Calculated properties

SCAN run on ScAlN2 (scandium aluminum nitride) in P-4m2, tetragonal finished: V/N = 12.3 Å3/atom
MACE-MPA-0 (machine-learned potential) run on DyYV2O8 (dysprosium yttrium vanadium oxide) in I-4m2, tetragonal finished: V/N = 13.9 Å3/atom
r²SCAN+rVV10 run on Ti-W-Ru compound Ti4WRu3 in P4/mmm, tetragonal finished: V/N = 14.7 Å3/atom
GGA-PBEsol run on BaLaTe2 (barium lanthanum telluride) in R-3m, rhombohedral, -1% (0001) biaxial strain finished: V/N = 36.1 Å3/atom
optB88-vdW run on La-Mg-Cu compound LaMg2Cu2 in I4/mmm, tetragonal finished: V/N = 20.9 Å3/atom
PET-OMat-S (machine-learned potential) run on VMoSi4 (vanadium molybdenum silicide) in C2/m, monoclinic finished: V/N = 13.2 Å3/atom
HSE run on Ga4N3Sb in Pm finished: V/N = 16.1 Å3/atom
PET-OMat-S+D3(BJ) (machine-learned potential) run on Zr2PbGeS6Se2 in Cm, monoclinic finished: V/N = 22.8 Å3/atom
PET-OMat-S (machine-learned potential) run on CaMg2P2 (calcium magnesium phosphide) in P-3m1, trigonal finished: V/N = 21.8 Å3/atom
HSE run on Ir-Ag-Cu compound IrAgCu3 in Cm, monoclinic finished: V/N = 13.6 Å3/atom
HISS+SOC run on CuGeTe in Pmn21, orthorhombic finished: V/N = 21.3 Å3/atom
PET-MAD-S 1.6+D3(BJ) (machine-learned potential) run on Cs2PdH6 (cesium palladium hydride) in Fm-3m, cubic, under an applied pressure of 3 GPa finished: V/N = 16.7 Å3/atom
MS-PBEl run on Hf3C2N in I4/mmm, tetragonal finished: V/N = 12.1 Å3/atom
rVV10 run on InAsSb2Se2Te4 in Pm finished: V/N = 30.3 Å3/atom
r²SCAN run on wurtzite SiGe in P63mc, hexagonal, under an applied pressure of 1 GPa finished: V/N = 21.1 Å3/atom
HSE run on Na2LiAg2AuC6 in C2, monoclinic finished: V/N = 20.3 Å3/atom
r²SCAN+rVV10 run on ScCo3B2 (scandium cobalt boride) in P6/mmm, hexagonal, under uniaxial strain of +2% in the [11-20] direction finished: V/N = 10.0 Å3/atom; vs experiment: unstrained ScCo3B2 (P6/mmm): volume 10.27 Å³/atom (diffraction)
Tersoff (force field) run on GeSi5 in Imm2, at 6 GPa finished: V/N = 19.3 Å3/atom
r²SCAN run on CsRbH2Se2 in P1, triclinic finished: V/N = 32.1 Å3/atom
GGA-PBEsol run on Y5LuN6 in C2/m finished: V/N = 14.1 Å3/atom
PET-OMAD-S (machine-learned potential) run on tellurium dioxide in Fdd2, orthorhombic, under an applied pressure of 10 GPa (remark: doubtful: it relaxed to a cell whose proportions differ from the given one's by over 8%) finished: V/N = 12.9 Å3/atom; vs experiment: TeO2 (P41212) at ambient pressure: volume 14.70 Å³/atom (diffraction)
SevenNet-l3i5 (machine-learned potential) run on ScCoH6 (scandium cobalt hydride) in R-3m, rhombohedral finished: V/N = 6.7 Å3/atom
rev-vdW-DF2 run on Au2CaSnSe2Te2 in C2, monoclinic (remark: doubtful: it relaxed to a cell whose proportions differ from the given one's by over 8%) finished: V/N = 30.3 Å3/atom
r²SCAN+rVV10 run on LiIrBiAsO6 in R3 finished: V/N = 12.0 Å3/atom